Calculated properties

- Sn2W2S4Te3Se (P3m1): rVV10 computed band gap 0.00 eV
- BrPTi (P3m1), Si<sub>P</sub>, substitution level 1/9: DFT-LDA (remark: doubtful: the moment doesn't fit the electron count, so bands are partly filled on this k-mesh) net spin magnetization integrated over the cell 0.852 μ_B, largest local magnetic moment (spin contribution) 0.106 μ_B
- Lu2CoAl8 (Cmmm), La substituting for Lu, 1 in 6: DFT (PBEsol) DOS within ~0.4 eV of E<sub>F</sub> 0.315 states/eV per atom
- ZnSe, (110) film, about 12 Å thick, with Te for the outermost Se: HSE06@PBE computed band gap 2.27 eV
- PbFCl-type barium hydride chloride, (1 0 0) surface plane, thickness t = 8.7 Å: DFT (PBEsol) computed band gap 3.51 eV
- Cl<sub>6</sub>CsKSn (F-43m): DFT (PBE) (remark: doubtful) hole conductivity effective mass (directional harmonic mean) 1.876 m_0
- Pt<sub>2</sub>SSe<sub>3</sub>, 2D form: DFT (PBEsol) (remark: doubtful) E<sub>vac</sub> − E<sub>VBM</sub> 5.96 eV
- Hf3AlN (Cmcm): r2SCAN meta-GGA DOS within ~0.4 eV of E<sub>F</sub> 0.451 states/eV per atom
- SSeTa<sub>4</sub> (P4mm), Te<sub>S</sub>, substitution level 1/4: optB88-vdW (remark: doubtful: it includes the strain energy of another functional's geometry) ΔE<sub>sub</sub> 1.67 eV
- fcc titanium, Mn<sub>Ti</sub>, substitution level 1/27: DFT (PBEsol) unit cell dimension a 4.042 Å, mean dopant-site bond length (CN = 12) 2.844 Å, change in cell volume per atom -1.121 %
- La<sub>3</sub>Pd<sub>2</sub> (R-3): DFT (PBE) DOS within ~0.4 eV of E<sub>F</sub> 1.086 states/eV per atom
- HfN<sub>6</sub>Nb<sub>3</sub>Ta<sub>2</sub> (Pm), C<sub>i</sub><sup>×</sup>, 24-atom simulation cell: r2SCAN meta-GGA greatest distance moved by any host atom 1.411 Å
- AgBa<sub>2</sub>Sb (Fm-3m), (1 1 0) surface plane, thickness t = 8.7 Å: PET-OMAD-S (machine-learned potential) surface energy 0.43 J m-2
- CsCl-type nickel monoaluminide, (1 1 0) surface plane, thickness t = 10.1 Å: DFT (PBEsol) workfunction 4.86 eV; vs experimental value: work function = 4.8 eV (single crystal, (110) face)
- Cr<sub>2</sub>MoS<sub>6</sub> (C2/m), 2D form, 2L: PBE+D3(BJ) computed band gap 0.00 eV
- N<sub>2</sub>ScY (C2/m): MACE-MPA-0 (machine-learned potential) E<sub>f</sub> -1.80 eV per atom
- O<sub>8</sub>P<sub>2</sub>ScY (I-4m2): DFT (PBE) volume per atom 11.5 Å³ per atom
- MoPtTe<sub>8</sub>W<sub>2</sub> (Pm): r²SCAN+D3(BJ) DOS within ~0.4 eV of E<sub>F</sub> 0.433 states/eV per atom
- Bi<sub>2</sub>GeSb<sub>2</sub>Te<sub>7</sub> (P3m1), Sb<sub>Bi</sub><sup>×</sup> (site 2 of 2), 36-atom simulation cell: rev-vdW-DF2 average outward displacement of the defect's nearest neighbors -0.048 Å, greatest distance moved by any host atom 0.069 Å
- bismuth oxyselenide (I4/mmm), (1 0 1) surface plane, thickness t = 7.5 Å: HSEsol computed band gap 2.46 eV
- MgO<sub>5</sub>Zn<sub>4</sub> (Cm), N<sub>O</sub> (site 5 of 5), 6.67% N substitution: WC (remark: doubtful) computed largest energy gap near the Fermi level 0.934 eV, computed E<sub>LUMO</sub> − E<sub>HOMO</sub> 0.000 eV; vs experimental value: Zn0.8Mg0.2O (alloy, wurtzite, P63mc): optical gap = 3.75 eV (film, 300 K, nominal composition, Mg fraction 0.1725 by EDX, Tauc plot of absorption)
- BiSb (P2/m), (001) surface, 6.4 Å film: PBE+D3(BJ) (remark: doubtful: the k-points may have missed a band edge, or a crossing of bands) CBM depth below vacuum 3.42 eV
- CdO (P42/mnm), (001) surface, 7.2 Å film: DFT (PBEsol) CBM depth below vacuum 5.28 eV
- CdMn<sub>3</sub>Se<sub>4</sub> (P3m1), Bi<sub>Se</sub> (site 4 of 4), +2.4% equibiaxial strain parallel to (0001), Bi doping level 6.25%: DFT (PBE) net spin magnetization integrated over the cell 59 μ_B, largest local magnetic moment (spin contribution) 4.389 μ_B